rhombohedral GePd₂SiTi₂ [R3m] | GGA-PBEsol (remark: without LO-TO splitting) | highest-frequency Γ mode without LO–TO splitting: 319 cm-1
hcp Ag, +6.75% shear strain between [0001] and [11-20] | HSE (remark: without LO-TO splitting) | highest-frequency Γ mode without LO–TO splitting: 167 cm-1
rhombohedral AlAs₃Ga₄P₂ [R3m] | GGA-PBEsol (remark: without LO-TO splitting) | highest-frequency Γ mode without LO–TO splitting: 414 cm-1
trigonal S₂SeSn₂Te [P3m1], +0.5% uniaxial strain along [1-100] | r²SCAN+D3(BJ) (remark: without LO-TO splitting) | highest-frequency Γ mode without LO–TO splitting: 315 cm-1
rhombohedral BGaP₂ [R3m], +2% biaxial strain in the (0001) plane | r²SCAN (remark: without LO-TO splitting) | highest-frequency Γ mode without LO–TO splitting: 727 cm-1
trigonal Hf₂S₃Te₃V [P3m1], on the lattice of Hf2NbS3Te3 | rVV10 (remark: without LO-TO splitting) | highest-frequency Γ mode without LO–TO splitting: 302 cm-1
tetragonal Co₂GaY₃ [P4/mmm], on the lattice of Sc3Co2Ga | HSE03 (remark: without LO-TO splitting) | highest-frequency Γ mode without LO–TO splitting: 231 cm-1
Y2Ni2GeSi [P-6m2] | GGA-PBEsol (remark: without LO-TO splitting) | highest-frequency Γ mode without LO–TO splitting: 324 cm-1
Hf3Se4Te2 [C2/m] | r²SCAN+D3(BJ) (remark: without LO-TO splitting) | highest-frequency Γ mode without LO–TO splitting: 212 cm-1
cubic TiV [Pm3̄m] | GGA-PBEsol (remark: not the ground state; doubtful; without LO-TO splitting) | highest-frequency Γ mode without LO–TO splitting: 239 cm-1
rhombohedral F₆HgSi [R3̄] | r²SCAN (remark: without LO-TO splitting) | highest-frequency Γ mode without LO–TO splitting: 709 cm-1
cubic Rh₂Zn [Fd3̄m] | PET-OMat-S (machine-learned potential) (remark: without LO-TO splitting) | highest-frequency Γ mode without LO–TO splitting: 361 cm-1
trigonal Cs₃LiMoO₈W [P3m1] | PET-OMat-S (machine-learned potential) (remark: without LO-TO splitting) | highest-frequency Γ mode without LO–TO splitting: 898 cm-1
rhombohedral Sb, +1.12% shear strain between [1-100] and [0001] | PET-OMAD-S (machine-learned potential) (remark: without LO-TO splitting) | highest-frequency Γ mode without LO–TO splitting: 134 cm-1; vs experiment: unstrained Sb (rhombohedral beta-antimony, R-3m): highest zone-centre phonon 150.1 cm⁻¹ (Raman microscopy)
trigonal NbSe₂Te₂W [P3m1] | r²SCAN+rVV10 (remark: without LO-TO splitting) | highest-frequency Γ mode without LO–TO splitting: 292 cm-1
tetragonal Ga₂Se₂Te [I4₁md], -1.5% biaxial strain in the (110) plane | r²SCAN (remark: without LO-TO splitting) | highest-frequency Γ mode without LO–TO splitting: 287 cm-1